When unstrained ScCuO2 (R-3m) is measured, the volume is 12.75 Å³/atom (diffraction). With r2SCAN0, we obtain for delafossite ScCuO<sub>2</sub> (R-3m) (under biaxial strain of +1.5% in the (11-20) plane) a volume of 12.9 Å³/atom. Calculations on GaAl2BP4 (R3m) with GFN1-xTB (tight binding) yield a volume of 19.4 Å³/atom.